Calculated properties

With GGA-PBEsol, we obtain for Al2PAs (R3m) (-0.5% biaxial strain in the (0001) plane) a volume per atom of 21.5 Å^3/atom.

Calculations on rhombohedral Sb (R-3m) (at 4 GPa) with GGA-PBE yield a lowest zone-center optical phonon frequency (negative if imaginary) of 80.80 1/cm.

With GGA-PBEsol, we obtain for In5P2As2Sb (No. 160) a formation energy of -0.14 eV per atom.

With GFN1-xTB (tight binding), we obtain for AlB7N8 (No. 35) (-3% uniaxial strain along [001], other dimensions held) (remark: doubtful) an average electron effective mass of 1.17 m₀.

With GGA-PBE, we obtain for cubic perovskite TiBaO3 a theoretical density of 5.964 g/cm³, a mean nearest-neighbour distance of 2.176 Å, an a of 4.019 Å and an average of the 6 shortest interatomic distances from the Ti site of 2.010 Å. Experimentally, TiBaO3 (Pm-3m) has a density of 6 g/cm³ (cubic perovskite) and a = 4.009 Å (diffraction).

Calculations on VMnP2 (No. 164) with PET-OMat-S (machine-learned potential) yield a modulus of rigidity (Hill average) of 92.55 GPa, an E_VRH of 229.2 GPa, an elastic modulus C11 of 189.7 GPa, an elastic modulus C12 of 73.02 GPa, an elastic modulus C13 of 157.0 GPa and an elastic modulus C33 of 332.0 GPa.

With PBE+D3(BJ), we obtain for Al2AsNO8 (No. 16) a formation energy of -1.27 eV per atom.

Calculations on SnRbClI2 (No. 123) (at 4 GPa) with HSE06 yield a calculated energy gap of 0.00 eV.

With PBE0@PBE, we obtain for HfMgK2O4 (No. 12) (-1% uniaxial strain along [001]) a calculated energy gap of 6.32 eV.

Calculations on TaTi (No. 65) (-1% biaxial strain in the (010) plane) with r²SCAN yield a calculated energy gap of 0.00 eV.

Calculations on WSnO5 (No. 6) (-0.75% biaxial strain in the (001) plane) with SevenNet-0 (machine-learned potential) yield a volume per atom of 14.1 Å^3/atom.

Calculations on TiZrPb2O6 (No. 99) (+1.6% biaxial strain in the (001) plane) with GGA-PBE yield a calculated energy gap of 1.65 eV.

With GGA-PBEsol, we obtain for Sn4CsAs3 (No. 123) a calculated energy gap of 0.00 eV.

With HSE06@PBE, we obtain for NaCl-type KI a calculated energy gap of 4.83 eV. Experimentally, it has an optical gap of 5.8 eV (lowest absorption peak).

Calculations on Al3P2As (Imm2) with PET-OMat-S (machine-learned potential) yield a lowest zone-center optical phonon frequency (negative if imaginary) of 108.3 1/cm.

Calculations on Ba2HfNbO6 (P4/mmm) with SevenNet-0 (machine-learned potential) yield a formation energy of -3.09 eV per atom.

Calculations on TaTi2Al6 (C222) (at 5 GPa) with r²SCAN yield a mean density of states in a window of roughly ±0.2 eV centred on EF of 0.991 states/eV per atom.

Calculations on Ga3InAl2Sb6 (No. 157) (+2.4% biaxial strain in the (0001) plane) with GGA-PBEsol yield a volume per atom of 30.9 Å^3/atom.

Calculations on GeS (No. 160) with PBEsol0 (remark: doubtful: the step to a band edge, which was taken from another method's bands, may not hold here) yield a calculated minimum vertical band gap of 0.786 eV. Measurements on GeS (Pnma) find a smallest direct gap of 1.7 eV (single crystal, 20 K, photoreflectance).

With r²SCAN, we obtain for AlInO3 (No. 155) (+2.25% uniaxial strain along [0001]) (remark: doubtful) a direction-averaged hole mass mh (harmonic mean) of 1.716 m₀.

With GGA-PBEsol, we obtain for AgCu2I3 (I-4m2) an a of 4.268 Å, a unit-cell parameter c of 18.66 Å, a theoretical density of 6.016 g/cm³ and a mean nearest-neighbour distance of 2.610 Å.

With GGA-PBEsol, we obtain for SrPbLi2H6 (No. 123) a volume per atom of 10.5 Å^3/atom.

Calculations on Ni3Co2Ru3 (No. 115) with PET-OMat-S (machine-learned potential) yield a formation energy of 0.13 eV per atom.

With GGA-PBEsol, we obtain for MoSi2C3 (No. 156) a volume per atom of 11.1 Å^3/atom.